Q: What does HSE12s give for MgAs2O6 [P-31m, no. 162]?
A: The calculated Eg is 5.65 eV.

Q: What does DD-RSH-CAM+SOC give for YTaO4 [P2/c, no. 13] (in the unit cell of LaTaO4)?
A: The calculated Eg is 7.04 eV.
Experimentally, YTaO4 (P2/c) has an optical gap of 5.1 eV (at an unstated temperature, from absorption and luminescence, on a powder).

Task: estimate the r2SCAN result for In3Al2P2Sb3 [R3m, no. 160] (uniaxial [1-100] strain of +3%).
Answer: energy difference ΔE with respect to the unstrained lattice 5.150 meV atom⁻¹ and σ (uniaxial, tension positive) 2.003 GPa

Task: estimate the HSE06 result for Nb4CN [Cmmm, no. 65].
Answer: N(E) within ~0.2 eV of EF 0.502 states/eV per atom

Q: What does r2SCAN give for A15 Cr3Si (-2.4% equibiaxial strain in (001))?
A: The crystal density is 7.046 g/cm^3, the average nearest-neighbor distance is 2.270 Å, the min. Si–1NN distance is 2.445 Å, the maximum distance from Si to its first-shell neighbors is 2.518 Å and the lattice strain perpendicular to the (001) planes is 1.308 %.
As measured, unstrained Cr3Si (cubic, Pm-3n) has a density of 6.45 g/cm³ (theoretical density).

Q: What does r2SCAN give for Ga2Al2N3As [P3m1] (+1% biaxial strain in the (0001) plane) (remark: without LO-TO splitting)?
A: The highest phonon wavenumber at q = 0 (without LO–TO splitting) is 708 cm-1.

Q: What does rMS-RPBEl give for ScInBiO2 [I4mm, no. 107] (+1.2% equibiaxial strain in (001))?
A: The volume per atom is 19.1 Å^3/atom.

Task: estimate the AM05 result for Hf2TaNbN4 [P3m1, no. 156] (remark: doubtful: it includes the strain energy of another functional's geometry).
Answer: E_form -1.46 eV atom⁻¹

Q: What does r²SCAN+rVV10 give for SnGeS3 [R-3] (remark: doubtful: it relaxed to a cell whose proportions differ from the given one's by over 8%)?
A: The reciprocal of the direction-averaged inverse hole effective mass is 0.663 m_0, the polycrystalline shear modulus in the Voigt-Reuss-Hill approximation is 15.59 GPa, the VRH-averaged elastic modulus E is 39.96 GPa, the stiffness matrix element C11 is 100.3 GPa and the stiffness matrix element C12 is 46.62 GPa.

Task: estimate the HSE06 result for Cs3F2Br [P-3m1, no. 164].
Answer: calculated Eg (direct) 5.417 eV

Task: estimate the r²SCAN+D3(BJ) result for MoSTe [R3m, no. 160] (+2% equibiaxial strain in (0001)).
Answer: energy difference ΔE with respect to the unstrained lattice 10.29 meV atom⁻¹ and avg. in-plane stress (+ = tension) 3.932 GPa

Task: estimate the r²SCAN+rVV10 result for V6GeSn5 [P3m1, no. 156].
Answer: calculated Eg 0.00 eV

Task: estimate the HSE06+D3(BJ) result for Cu3AuF8 [C2/m, no. 12] (remark: not the ground state; doubtful).
Answer: reciprocal of the direction-averaged inverse hole effective mass 3.389 m_0

Task: estimate the r2SCAN result for GeSi11C2 [R3m] (-2.4% uniaxial strain along [0001], other dimensions held).
Answer: average nearest-neighbor distance 2.151 Å, min. Ge–1NN distance 2.285 Å and maximum distance from Ge to its first-shell neighbors 2.329 Å

Q: What does PBEsol give for Na2VI3F [Immm, no. 71]?
A: The K0 is 29 GPa.

Task: estimate the OFR2 result for Sc3In3Sn2GeAl3 [P-1, no. 2] (remark: doubtful: it includes the strain energy of another functional's geometry).
Answer: E_form -0.32 eV atom⁻¹

Task: estimate the MACE-MPA-0 (machine-learned potential) result for Ta8Si3Ge [P422, no. 89].
Answer: stiffness matrix element C44 108.0 GPa, VRH Poisson's ratio 0.318, isotropic aggregate VP 5.264 km/s, polycrystalline transverse sound velocity 2.718 km/s and Debye temperature (elastic) 356.9 K

Q: What does MACE-MPA-0 (machine-learned potential) give for Bi3GaO [Pm-3m, no. 221]?
A: The lowest ω_opt(Γ) (< 0 if imaginary) is -30.93 cm-1.

Q: What does SCAN+rVV10 give for Ba2TlVO6 [Fm-3m] (remark: doubtful)?
A: The reciprocal of the direction-averaged inverse hole effective mass is 0.772 m_0.

Q: What does HSE06 give for Ti2AlN [C2/m, no. 12]?
A: The calculated Eg is 0.00 eV.
Measurements on Ti2AlN (MAX phase, P63/mmc) find a band gap of 0 eV (a metal, no gap).

Q: What does MACE-MPA-0 (machine-learned potential) give for AuLi2PSe4 [I-42m, no. 121]?
A: The highest Gamma-point phonon wavenumber of the calculated cell is 339.6 cm-1.

Task: estimate the r2SCAN result for AgCuMgSnTe4 [I-4, no. 82].
Answer: E_form -0.38 eV atom⁻¹

Q: What does BEEF-vdW give for CdCN2 [C2/m, no. 12]?
A: The calculated Eg is 2.34 eV.

Task: estimate the PBEsol result for AlZrCN [R3m, no. 160].
Answer: E_form -0.84 eV atom⁻¹

Task: estimate the r2SCAN result for Mg2ZnAs2 [P3m1, no. 156] (ε_biax = -2.25% in the (0001) plane, all other strains zero).
Answer: energy difference ΔE with respect to the unstrained lattice 11.75 meV atom⁻¹ and avg. in-plane stress (+ = tension) -4.348 GPa

Task: estimate the r2SCAN result for MgZn5S2Se4 [Cm].
Answer: average high-frequency dielectric constant 5.654 and directionally averaged long-wavelength refractive index 2.378

Task: estimate the HISS result for BeCu2SnTe4 [I-4, no. 82].
Answer: calculated Eg 1.28 eV

Task: estimate the r2SCAN result for AcKSe2 [R-3m, no. 166] (-3% equibiaxial strain in (0001)).
Answer: volume per atom 33.5 Å^3/atom

Q: What does PBEsol give for Hg2Zn3S2Te3 [R3m, no. 160] (-0.5% equibiaxial strain in (10-10))?
A: The lowest ω_opt(Γ) (< 0 if imaginary) is 18.49 cm-1.

Task: estimate the PBEsol result for Ti4Co3Cu [Pmmm, no. 47].
Answer: N(E) within ~0.2 eV of EF 1.077 states/eV per atom, spin polarization near the Fermi level 7.10 %, polycrystalline shear modulus in the Voigt-Reuss-Hill approximation 48.64 GPa, VRH-averaged elastic modulus E 133.6 GPa, largest atomic spin magnetic moment 0.365 Bohr magnetons and VRH Poisson's ratio 0.373

Q: What does PET-OMAD-S (machine-learned potential) give for SrZn2Ga [R-3m]?
A: The K0 is 42 GPa.

Q: What does LDA give for Cd2STe [P-4m2, no. 115] (uniaxially strained by +3.6% along [100], zero transverse strain)?
A: The calculated Eg is 0.25 eV.